Calculated properties

Task: estimate the OFR2 result for BaAgGa3 [I4mm] (under biaxial strain of +2.4% in the (001) plane).
Answer: cell volume per atom 23 Å³ per atom

Task: estimate the TPSS result for Sc3Si [Pm-3m].
Answer: cell volume per atom 20 Å³ per atom

Q: What does DFT (LDA) give for ScGaAl2N4 [R3m] (+0.75% biaxial strain in the (0001) plane)?
A: The cell volume per atom is 11 Å³ per atom.

Task: estimate the OFR2 result for TiV2Mo [Fm-3m].
Answer: cell volume per atom 14 Å³ per atom

Q: What does SevenNet-0 (machine-learned potential) give for hcp Au?
A: The cell volume per atom is 18 Å³ per atom.
In the lab, Au (P63/mmc) shows a volume of 17.77 Å³/atom (diffraction).

Task: estimate the PET-MAD-S 1.6 (machine-learned potential) result for Zr2AgAl [I4/mmm].
Answer: cell volume per atom 19 Å³ per atom

Task: estimate the DFT (r2SCAN) result for Pb2GeSe2Te [P3m1].
Answer: cell volume per atom 29 Å³ per atom

Q: What does CHGNet 0.3.0 (machine-learned potential) give for foordite SnNb2O6 (under biaxial strain of -3% in the (001) plane)?
A: The cell volume per atom is 13 Å³ per atom.
In experiments on unstrained SnNb2O6 (C2/c), the volume is 12.87 Å³/atom (diffraction).

Q: What does PET-OMat-S+D3(BJ) (machine-learned potential) give for Al3NAs2 [I-4m2] (at 4 GPa)?
A: The cell volume per atom is 17 Å³ per atom.

Task: estimate the r2SCAN50 result for Pb2SnS3 [Pmmn] (remark: doubtful: it relaxed to a cell whose proportions differ from the given one's by over 8%).
Answer: cell volume per atom 28 Å³ per atom

Q: What does DFT (LDA) give for Ca2Se3 [I4_1md]?
A: The cell volume per atom is 23 Å³ per atom.

Q: What does PET-MAD-S 1.6 (machine-learned potential) give for ordered Hg0.6Zn0.4Se [R3m]?
A: The cell volume per atom is 27 Å³ per atom.